First-principles data

Crystal, Space group, System, Theory, Remark, Result, observed
Zn7HgSe7Te, P3m1, -, HSE06, -, lattice constant a 4.102 Å; unit-cell parameter c 27.01 Å; mass density 5.646 g cm⁻³; mean nearest-neighbour distance 2.490 Å; minimum first-shell distance around Zn 2.459 Å; distance from zinc to the furthest atom in its first coordination sphere 2.654 Å, -
CuAu-ordered GaP0.5As0.5, -, -2% biaxial strain in the (001) plane, PBEsol, -, lattice constant a 3.844 Å; unit-cell parameter c 5.643 Å; mass density 4.885 g cm⁻³; mean nearest-neighbour distance 2.369 Å; minimum first-shell distance around As 2.415 Å; distance from arsenic to the furthest atom in its first coordination sphere 2.415 Å, -
ilmenite CdSnO3, R-3, R-3 order with 25% unlike pairs, r²SCAN, -, lattice constant a 5.476 Å; unit-cell parameter c 15.02 Å; mass density 7.129 g cm⁻³; mean nearest-neighbour distance 2.087 Å, "CdSnO3 (R-3): a = 5.453, c = 14.96 Å; CdSnO3 (perovskite type, Pnma): density 7.615 g/cm³ (X-ray cell volume)"
YWO4, I41/a, at 9 GPa, r²SCAN, -, lattice constant a 5.140 Å; unit-cell parameter c 10.64 Å; mass density 7.958 g cm⁻³; mean nearest-neighbour distance 1.926 Å; minimum first-shell distance around W 1.860 Å; distance from tungsten to the furthest atom in its first coordination sphere 1.860 Å, -
Ag3Au3O4, R-3m, +2.4% uniaxial strain along [0001], r²SCAN, -, lattice constant a 6.525 Å; unit-cell parameter c 13.64 Å; mass density 9.690 g cm⁻³; mean nearest-neighbour distance 2.022 Å; minimum first-shell distance around Ag 2.026 Å; distance from silver to the furthest atom in its first coordination sphere 2.026 Å, -
Nb4Au, Fmmm, +2.4% uniaxial strain along [001], r²SCAN, -, lattice constant a 3.397 Å; cell parameter along the b axis 4.386 Å; unit-cell parameter c 23.99 Å; mass density 10.56 g cm⁻³; mean nearest-neighbour distance 2.774 Å; minimum first-shell distance around Au 2.774 Å, -
HgN2, C2/m, at 2 GPa, PBEsol, "doubtful: the cells may differ in a second way, such as a distortion that only some of them made, so their differences needn't come from the stated change", lattice constant a 3.342 Å; cell parameter along the b axis 4.980 Å; unit-cell parameter c 6.645 Å, -
Ru2CoAgAl6, Amm2, -, r²SCAN, -, lattice constant a 4.390 Å; cell parameter along the b axis 4.394 Å; unit-cell parameter c 14.24 Å; mass density 6.415 g cm⁻³; mean nearest-neighbour distance 2.542 Å; minimum first-shell distance around Ag 2.581 Å, -
KLaHf2O6, Amm2, at 7.5 GPa, PBEsol, -, lattice constant a 8.133 Å; cell parameter along the b axis 5.668 Å; unit-cell parameter c 5.669 Å; mass density 8.019 g cm⁻³; mean nearest-neighbour distance 2.164 Å; minimum first-shell distance around K 2.825 Å, -
WCo3Si5, I-4m2, -0.8% biaxial strain in the (001) plane, r²SCAN, -, lattice constant a 3.775 Å; unit-cell parameter c 16.48 Å; mass density 7.086 g cm⁻³; mean nearest-neighbour distance 2.321 Å; minimum first-shell distance around W 2.336 Å; distance from tungsten to the furthest atom in its first coordination sphere 2.336 Å, -
α-TiPt, -, +1% biaxial strain in the (100) plane, r²SCAN, -, lattice constant a 4.566 Å; cell parameter along the b axis 2.791 Å; unit-cell parameter c 4.905 Å; mass density 12.91 g cm⁻³; mean nearest-neighbour distance 2.732 Å; minimum first-shell distance around Pt 2.732 Å, "TiPt (Pmma): a = 4.55 Å (powder, X-ray diffraction, on the paper's own axes)"
SnS, Imm2, -, rev-vdW-DF2, -, lattice constant a 4.114 Å; cell parameter along the b axis 5.811 Å; unit-cell parameter c 4.114 Å; mass density 5.091 g cm⁻³; mean nearest-neighbour distance 2.900 Å; minimum first-shell distance around Sn 2.900 Å, SnS (Pnma): density 5.27 g/cm³
C16H8F6O6S2, P-1, at 1 GPa, HSE06+D3, -, lattice constant a 5.739 Å; cell parameter along the b axis 8.363 Å; unit-cell parameter c 9.446 Å; mass density 1.961 g cm⁻³; mean nearest-neighbour distance 1.248 Å; minimum first-shell distance around H 1.079 Å, "C16H8F6O6S2 (P-1): a = 5.801, b = 8.592, c = 9.705 Å (single crystal, 100 K, single-crystal X-ray diffraction, on the paper's own axes)"
α-Mg2C3, -, -, HSE06, -, lattice constant a 5.266 Å; cell parameter along the b axis 6.395 Å; unit-cell parameter c 3.717 Å; mass density 2.246 g cm⁻³; mean nearest-neighbour distance 1.668 Å; minimum first-shell distance around C 1.320 Å, "a = 5.279 Å (powder X-ray diffraction, on the paper's own axes), density 2.204 g/cm³ (X-ray)"
C4H8N10O8, P-1, +0.8% biaxial strain in the (010) plane, r²SCAN+D3(BJ), -, lattice constant a 5.812 Å; cell parameter along the b axis 7.281 Å; unit-cell parameter c 8.247 Å; mass density 1.881 g cm⁻³; mean nearest-neighbour distance 1.198 Å; minimum first-shell distance around C 1.312 Å, "C4H8N10O8 (P-1): a = 5.769, b = 7.321, c = 8.406 Å (single crystal, 296 K, single-crystal X-ray diffraction, on the paper's own axes)"
Ag2SnSiTe4, P1, -, PBEsol, -, lattice constant a 6.868 Å; cell parameter along the b axis 7.033 Å; unit-cell parameter c 9.907 Å; mass density 6.066 g cm⁻³; mean nearest-neighbour distance 2.626 Å; minimum first-shell distance around Te 2.476 Å, -